compound  symmetry  case  theory  remark  atomic volume [Å³/atom]  lab value
AlAgCaLi  F4̄3m  at 10 GPa  PET-OMAD-S (machine-learned potential)  -  16  -
Ta₅Ge₃  I4/mcm  +2.4% biaxial strain in the (001) plane  DFT (PBEsol)  -  17  -
FeMnAs₂O₆  Cm  -  DFT (PBE)  -  13  -
Ga₃AlO₆  R3  -  DFT (PBEsol)  -  9  -
Cu₅Ca  P6/mmm  +1.5% biaxial strain in the (0001) plane  PET-OMAD-S (machine-learned potential)  -  15  -
GaCuSSe  Ama2  -  PET-OMAD-S (machine-learned potential)  -  20  -
AlLuO₃  R3̄c  -  DFT (PBEsol)  -  10  -
GaTi₃  Fm3̄m  -  PET-OMat-S (machine-learned potential)  -  16  GaTi3 (P63/mmc): volume = 16.54 Å³/atom (diffraction)
CsCl-type HfRu  -  -  PET-MAD-S 1.6 (machine-learned potential)  -  17  volume = 16.77 Å³/atom (diffraction)
SnNaClBr₂  P4/mmm  -  PET-MAD-S 1.6 (machine-learned potential)  -  37  -
PdCuNi₂Co₂  P3m1  -  MACE-MPA-0 (machine-learned potential)  -  12  -
Cd₈S₄Se₃Te  P3m1  -  DFT (PBE)  -  29  -
Si8C7Ge  Pm  +2.4% uniaxial strain along [001]  PET-OMAD-S (machine-learned potential)  -  12  -
Ta₂O₅  Cmmm  -  PET-OMAD-S (machine-learned potential)  -  14  Ta2O5 (Pmmm): volume = 12.73 Å³/atom (diffraction)
MnErKO₄  P4/nmm  -  PBE+U  -  13  -
MgCo6Ge3Si3  P-6m2  -  PET-OMat-S (machine-learned potential)  -  13  -
Al₂Mn₃La₃C₂  P4̄m2  at 12 GPa  DFT (PBEsol)  -  17  -
Al₄CuIr  I422  -  PET-OMat-S (machine-learned potential)  -  15  -
MoTaSe₂Te₂  P3m1  +1.6% biaxial strain in the (0001) plane  rev-vdW-DF2  -  24  -
Mo5B6  Cmmm  +3% biaxial strain in the (010) plane  r2SCAN meta-GGA  -  10  -
Hg₂O  Pn3̄m  -  MACE-MPA-0 (machine-learned potential)  -  25  -
CaCsBr₃  P6₃/mmc  -  DFT-LDA  -  34  -
GeSiC2  P3m1  -  MACE-MPA-0 (machine-learned potential)  doubtful: it relaxed to a cell whose proportions differ from the given one's by over 8%  12  -
ZrTe₂  Pa3̄  -  DFT-LDA  -  28  -
L12 Pd₃Ti  -  -  MACE-MPA-0 (machine-learned potential)  -  15  volume = 13.94 Å³/atom (diffraction)
ZrNbPb₂O₆  P4/mmm  -  DFT (PBEsol)  -  14  -
V₂Nb₂TaN₅  R3m  -  PET-OMAD-S (machine-learned potential)  -  10  -
TaVMoO8  P1  -  PET-OMat-S (machine-learned potential)  -  14  -
AlGaInP₃  P3m1  +3% biaxial strain in the (0001) plane  r2SCAN meta-GGA  -  23  -
Co₇Fe₃  Amm2  -1% biaxial strain in the (001) plane  SevenNet-0 (machine-learned potential)  -  11  -
Al₄CuNiW₂  P4/mmm  -  DFT (PBEsol)  -  14  -
Ta₆BSi₂  P6̄2m  -  DFT (PBE)  -  16  -